| crystal | symmetry | system | functional | remark | result | lab value |
|---|---|---|---|---|---|---|
| NbSi3C2Ge2 | #156 | - | SCAN | - | computed bandgap 0.00 eV | - |
| BaCd2P2 | P-3m1 | +0.8% biaxial strain in the (0001) plane | GLLB-SC | - | m_h* (harmonic average over directions) 0.214 m_0 | - |
| NiCu | #221 | - | LAK | doubtful: it includes the strain energy of another functional's geometry | ΔE relative to the CuPt-type structure 57.72 meV per atom | - |
| W2MoReS8 | P-6m2 | -2% biaxial strain in the (0001) plane | PBE+D3(BJ) | - | near-Fermi-level density of states (DOS, window half-width ≈ 0.4 eV) 0.226 states/eV per atom; elastic strain energy 9.486 meV per atom; mean in-plane stress (negative in compression) -4.703 GPa | - |
| Ti3MoN2 | #44 | - | MS2 | - | near-Fermi-level density of states (DOS, window half-width ≈ 0.2 eV) 0.680 states/eV per atom | - |
| ZrSiC2 | #156 | - | PBEsol | doubtful | electron effective mass m* 0.23 m_0 | - |
| CuInS2 | #194 | - | SevenNet-0 (machine-learned potential) | - | single-crystal elastic constant C44 3.78 GPa; Poisson's ratio from the Hill-averaged bulk and shear moduli 0.389 | - |
| Nb2TiN3 | #139 | - | PBEsol | - | bulk modulus 324 GPa | - |
| L10 PtZn | P4/mmm | - | PBE | - | bulk modulus 176 GPa | - |
| NbSi5C6 | P3m1 | +0.8% biaxial strain in the (0001) plane | PBEsol | - | lattice parameter a 3.141 angstrom; lattice parameter c 15.61 angstrom; calculated density 3.803 g/cm^3; avg. NN distance r_NN 1.915 angstrom; distance from silicon to the closest atom in its first coordination shell 1.893 angstrom; maximum first-shell bond length around silicon 1.922 angstrom | - |
| MgAu2C2 | P-3m1 | - | PBE | - | near-Fermi-level density of states (DOS, window half-width ≈ 0.2 eV) 0.544 states/eV per atom | - |
| MoReS4 | #12 | -2% uniaxial strain parallel to [001] | r2SCAN+D3(BJ) | - | volume 17.5 Å³ per atom | - |
| InGaAsSb | #25 | biaxially strained by -2.4% in the (100) plane | PBEsol | - | volume 27.6 Å³ per atom | - |
| Na2GeO3 | #36 | biaxially strained by -1.5% in the (001) plane | r2SCAN | - | lattice parameter a 10.69 angstrom; unit-cell parameter b 6.115 angstrom; lattice parameter c 4.953 angstrom; calculated density 3.418 g/cm^3; avg. NN distance r_NN 1.908 angstrom; distance from germanium to the closest atom in its first coordination shell 1.719 angstrom | Na2GeO3 (Cmc21): a = 10.845, b = 6.224, c = 4.918 Å (diffraction, on the paper's own axes); unstrained Na2GeO3 (orthorhombic, Cmc21): density 3.31 g/cm³ |
| Fe5Ni | #65 | +1% strain along [100], no Poisson relaxation | PBEsol | - | total magnetic moment per atom 1.94 μ_B/atom | - |
| HfZr2VN4 | #99 | biaxially strained by -1% in the (001) plane | PBE | - | volume 11.2 Å³ per atom | - |